DFT results

Task: estimate the DFT-HSE06 result for thallium uranium sulfide (Tl5US5) in No. 12.
Answer: computed least direct gap 2.10 eV

Q: What does DFT-HSE06 give for KGdBeS$_3$ in No. 63?
A: The computed least direct gap is 3.64 eV.

Task: estimate the DFT-HSE06 result for Cs$_2$OsS$_4$ in No. 11.
Answer: computed least direct gap 1.43 eV

Task: estimate the DFT-HSE06 result for FePS$_3$ in No. 12.
Answer: computed least direct gap 2.77 eV

Q: What does DFT-r2SCAN give for Na2PaUO6 in P21/c?
A: The computed least direct gap is 1.73 eV and the computed band gap with spin-orbit coupling is 1.35 eV.

Q: What does DFT-HSE06 give for ordered PbSe$_{0.5}$S$_{0.5}$ in No. 166?
A: The computed least direct gap is 0.76 eV, the computed band gap with spin-orbit coupling is 0.22 eV and the computed least direct gap with spin-orbit coupling is 0.22 eV.
Experiment gives PbSe0.5S0.5 (alloy, Fm-3m) a band gap of 0.33 eV (300 K).

Task: estimate the DFT-HSE06 result for Li$_3$Y$_3$PaS$_8$ in No. 166.
Answer: computed least direct gap 1.48 eV

Task: estimate the DFT-HSE06 result for BaAg$_2$SnSe$_2$S$_2$ in No. 5.
Answer: computed least direct gap 1.54 eV, computed band gap with spin-orbit coupling 1.12 eV and computed least direct gap with spin-orbit coupling 1.54 eV

Q: What does DFT-HSE06 give for Cs2NaDyBr6 in Fm-3m (remark: 4f levels left out)?
A: The computed least direct gap is 5.54 eV.

Q: What does DFT-HSE06 give for KSrCeCl$_6$ in No. 163?
A: The computed least direct gap is 4.87 eV.

Task: estimate the DFT-HSE06 result for Ba$_3$(VO)$_2$(PO$_4$)$_4$ in No. 2.
Answer: computed least direct gap 3.23 eV and computed band gap with spin-orbit coupling 3.22 eV

Task: estimate the DFT-HSE06 result for BaAl2Si3O4N4 in Cmc21.
Answer: computed least direct gap 4.95 eV and computed band gap with spin-orbit coupling 4.95 eV

Task: estimate the DFT-HSE06 result for K$_2$MgZr$_2$S$_6$ in No. 12.
Answer: computed least direct gap 2.94 eV and computed band gap with spin-orbit coupling 2.44 eV

Q: What does DFT-HSE06 give for Ba$_2$Ta$_2$O$_7$ in No. 63?
A: The computed least direct gap is 4.42 eV, the computed band gap with spin-orbit coupling is 4.35 eV and the computed least direct gap with spin-orbit coupling is 4.35 eV.

Task: estimate the DFT-HSE06 result for stannite Cu$_2$ZnSnS$_4$.
Answer: computed least direct gap 1.16 eV, computed band gap with spin-orbit coupling 1.15 eV and computed least direct gap with spin-orbit coupling 1.15 eV

Q: What does DFT-HSE06 give for Ni$_3$TeO$_6$ in No. 148?
A: The computed least direct gap is 3.79 eV and the computed band gap with spin-orbit coupling is 3.77 eV.
Experimentally, Ni3TeO6 (R3) has an optical gap of 2.6 eV (roughly, the onset of strong interband transitions, at 4.2 and 300 K, from optical transmittance, on a single crystal) and a band gap of 2.6 eV (single crystal, optical transmittance).

Q: What does DFT-HSE06 give for CeHBr$_2$ in No. 194?
A: The computed least direct gap is 4.11 eV.

Q: What does DFT-HSE06 give for KGdSiSe$_4$ in No. 4?
A: The computed least direct gap is 3.16 eV.

Q: What does DFT-HSE06 give for KAsSe$_2$ in No. 9?
A: The computed least direct gap is 2.39 eV and the computed band gap with spin-orbit coupling is 2.21 eV.

Q: What does DFT-HSE06 give for Ni2In-type YbH$_2$?
A: The computed least direct gap is 1.58 eV and the computed band gap with spin-orbit coupling is 0.00 eV.

Q: What does DFT-HSE06 give for Tl2SrVCl6 in R-3?
A: The computed least direct gap is 3.53 eV and the computed band gap with spin-orbit coupling is 3.25 eV.

Task: estimate the GW (G0W0 from r²SCAN) result for ordered ZnTe$_{0.5}$Se$_{0.5}$ in No. 8.
Answer: computed least direct gap 2.36 eV, quasiparticle weight at valence top 0.79, quasiparticle weight at conduction bottom 0.81, computed band gap with spin-orbit coupling 2.19 eV and computed least direct gap with spin-orbit coupling 2.19 eV
Experimentally, ZnTe0.5Se0.5 (alloy, F-43m) has a band gap of 2.3 eV.

Task: estimate the r²SCAN+U result for ZrGeMoO$_6$ in No. 102.
Answer: computed least direct gap 1.53 eV

Q: What does DFT-HSE06 give for Tl$_2$CrO$_4$ in No. 12?
A: The computed least direct gap is 3.15 eV, the computed band gap with spin-orbit coupling is 3.10 eV and the computed least direct gap with spin-orbit coupling is 3.10 eV.